Computed values

We ran HSE06@PBE on ordered Ge0.5Si0.5O2 [P2_1/c, #14] (+2.25% uniaxial strain along [001]) and found that its calculated band gap is 4.99 eV.

When Sr2AlTaO6 [P4/mmm] (at 8 GPa) is calculated with HSE06@PBE, the calculated band gap is 2.89 eV.

We ran GGA-PBE on F3HgSr [R3c, #161] and found that its calculated band gap is 0.00 eV.

We ran GGA-PBE on NNb2 [P-31m, #162] (on the lattice of V2N) and found that its calculated band gap is 0.00 eV. In experiments on unstrained NNb2 (hexagonal, P63/mmc), the band gap is 0 eV (a metal, no gap).

We ran GGA-PBE on stannite Cu2CdSnS4 [I-42m] (on the lattice of Cu2ZnSnS4) (remark: doubtful: the gap is so narrow that the bands may be crossed or inverted) and found that its calculated band gap is 0.09 eV. As measured, unstrained Cu2CdSnS4 (I-42m) has a band gap of 1.38 eV.

When ordered W0.75Mo0.25S2 [Imm2, #44] (-3% biaxial strain in the (010) plane) is calculated with HSE, the calculated band gap is 1.45 eV. Experiment gives W0.75Mo0.25S2 (alloy, P63/mmc) a band gap of 2.27 eV (1 layer, 300 K, scanning tunnelling spectroscopy).

We ran GGA-PBEsol on ordered Hf0.2Zr0.8O2 [I4/mmm, #139] and found that its calculated band gap is 3.34 eV.

We ran HSE06+D3(BJ) on In4AlN2Sb3 [R3m] and found that its calculated band gap is 0.00 eV.

We ran PBEsol+D3(BJ) on tetragonal BaO2 (+3.6% shear strain between [001] and [100]) and found that its calculated band gap is 2.11 eV.

We ran HSEsol on ordered GaP0.5Sb0.5 [P-4m2, #115] and found that its calculated band gap is 0.83 eV.

We ran HSEsol on a 2D sheet of Se2Sn and found that its calculated band gap is 0.53 eV.

We ran DFT-LDA on O4TaV [P-42_1m, #113] and found that its calculated band gap is 0.00 eV.